Simulation summary

At the r²SCAN level, chalcopyrite CdGeP2 [I-42d] shows a high-frequency dielectric constant ε$_{∞}$ (r2SCAN) of 10.80. Measurements on it find an electronic permittivity of 9.85 (chalcopyrite).

At the r²SCAN level, Ag$_{7}$F$_{48}$GaGdV$_{7}$ [Cm] shows an enthalpy of formation of -2.67 eV per atom.

At the HSEsol level, HPSr [P2$_{1}$/m] shows an enthalpy of formation of -0.86 eV per atom.

According to r²SCAN, NbP$_{8}$Ta$_{6}$V [Cmm2] has a magnetization M of 0.00 Bohr magnetons per atom.

At the r²SCAN level, Co$_{3}$Ir [Amm2] shows a bulk modulus of 237 GPa.

At the r2SCAN+rVV10 level, Tb4Y12As15Te [Im-3m] shows an enthalpy of formation of -1.84 eV per atom.

According to r²SCAN, the (111) CrB-type BNi surface (remark: on (111), nearest to B) has an energy of dissociatively adsorbed NH$_{3}$ with adjacent fragments, using the r²SCAN functional of -1.31 eV.

At the r²SCAN level, Sr12GdBi10Cu12ScS36 [Pm] (remark: the magnetic order is undecided) shows a magnetization M of 0.10 Bohr magnetons per atom.

At the r²SCAN level, TlRu2O6 [Fd-3m] (remark: with spin-orbit coupling) shows an energy relative to competing phases of 94 meV atom⁻¹.

According to r²SCAN, Y4Sc3S8 [I4/mmm] has a shear modulus of 55 GPa and an elastic modulus (E) of 137 GPa.

At the the study of a defect (r2SCAN, against HSE06's band edges) level, N on O's site in PbZrO3 [Pbam] shows a defect formation energy for a midgap Fermi level, minimized over the allowed atomic chemical potentials of 2.78 eV.

At the r²SCAN level, the (11-23) surface of LaZn3As3 [R-3] shows a surface formation energy of 0.48 J m-2.

At the r2SCAN+U level, CoMn$_{7}$O$_{48}$Se$_{8}$Sr$_{8}$ [P312] shows a mass per unit volume of 4.68 g/cm3 and an energy relative to competing phases of 88 meV atom⁻¹.

According to r²SCAN, BaS$_{3}$Th [Pnma] has a magnetization M of 0.00 Bohr magnetons per atom.

According to r²SCAN, Ba3Tb2O6 [P42/mnm] has a mass per unit volume of 6.59 g/cm3 and an energy relative to competing phases of 50 meV atom⁻¹.

According to r2SCAN+rVV10, Mg$_{3}$S$_{4}$V [R$\bar{3}$m] has a mass per unit volume of 3.08 g/cm3, an energy relative to competing phases of 13 meV atom⁻¹ and an atomisation energy per atom of 4.43 eV per atom.

At the r²SCAN level, N$_{12}$Nb$_{7}$V [Pm] shows a mass per unit volume of 7.36 g/cm3, an energy relative to competing phases of 46 meV atom⁻¹, an atomisation energy per atom of 6.45 eV per atom and a density of states at the Fermi level of 0.18 per eV per atom.

According to r2SCAN+rVV10, PbSe$_{2}$ [I4/mcm] has an enthalpy of formation of -0.42 eV per atom.

At the optB86b-vdW level, B$_{2}$S$_{3}$ [Ama2] shows a mean atomic volume of 20.6 Å³ per atom. When B2S3 (P21/c) is measured, the volume is 20.04 Å³/atom (diffraction).

According to PBE0, Hf$_{7}$O$_{32}$Sr$_{16}$Te [Pm] (treated as non-magnetic) has a mean atomic volume of 15.4 Å³ per atom.

At the r²SCAN level, C$_{10}$InN$_{20}$Zn$_{9}$ [P1] shows a shear modulus of 21 GPa and an elastic modulus (E) of 57 GPa.

According to r2SCAN+U+rVV10, RbFe(CO3)(SeO3) [R3] has a max. atomic moment of 3.99 μB and a magnetic energy difference ΔE = E$_{other}$ − E$_{FM}$ (lowest-energy other order) of -22.5 meV per magnetic atom.

According to HSE, AlCuO$_{6}$Si$_{2}$ [C2/c] has a calculated smallest direct band-gap energy E$_{g}$,dir of 3.86 eV.

According to r2SCAN+rVV10, Bi$_{6}$La$_{12}$PtSe$_{5}$ [C2/m] has an enthalpy of formation of -1.67 eV per atom.